Calculated properties

- SnGe2O6 (Ima2, No. 46), cell parameters taken from SnSi2O6: DFT (PBEsol) (remark: without LO-TO splitting) maximum zone-center phonon frequency (no LO-TO splitting) 1016 cm⁻¹
- AuPdBa2P2 (P-6m2, No. 187): DFT (r2SCAN) (remark: without LO-TO splitting) maximum zone-center phonon frequency (no LO-TO splitting) 246 cm⁻¹
- ZnAl2O4 spinel (Fd-3m): DFT (r2SCAN) (remark: without LO-TO splitting) maximum zone-center phonon frequency (no LO-TO splitting) 781 cm⁻¹; vs measured: highest zone-centre phonon = 758 cm⁻¹ (single crystal, Raman)
- GaZnHfMg (Pmmm, No. 47), +1.5% (010) biaxial strain: DFT (r2SCAN) (remark: without LO-TO splitting) maximum zone-center phonon frequency (no LO-TO splitting) 291 cm⁻¹
- ScFBrI (R3m, No. 160): HSE06+D3 (remark: without LO-TO splitting) maximum zone-center phonon frequency (no LO-TO splitting) 337 cm⁻¹
- ZrTa2Ti3 (P4/mmm): DFT (PBEsol) (remark: without LO-TO splitting) maximum zone-center phonon frequency (no LO-TO splitting) 242 cm⁻¹
- Cd2MgO3 (P-3m1, No. 164), -1.5% (0001) biaxial strain: DFT (r2SCAN) (remark: without LO-TO splitting) maximum zone-center phonon frequency (no LO-TO splitting) 536 cm⁻¹
- AlRh2W (P4/mmm, No. 123): PET-OMAD-S (machine-learned potential) (remark: without LO-TO splitting) maximum zone-center phonon frequency (no LO-TO splitting) 336 cm⁻¹
- In4BSb5 (Imm2, No. 44), +1% (001) biaxial strain, out-of-plane dimension fixed: DFT (PBEsol) (remark: without LO-TO splitting) maximum zone-center phonon frequency (no LO-TO splitting) 515 cm⁻¹
- In5P4Sb (Imm2, No. 44), -1.2% (100) biaxial strain: DFT (PBEsol) (remark: without LO-TO splitting) maximum zone-center phonon frequency (no LO-TO splitting) 334 cm⁻¹
- MoScN3 (Ama2, No. 40), +3% (100) biaxial strain: MACE-MPA-0 (machine-learned potential) (remark: without LO-TO splitting) maximum zone-center phonon frequency (no LO-TO splitting) 779 cm⁻¹
- Hf3TiRh2 (P4mm): DFT (PBEsol) (remark: without LO-TO splitting) maximum zone-center phonon frequency (no LO-TO splitting) 264 cm⁻¹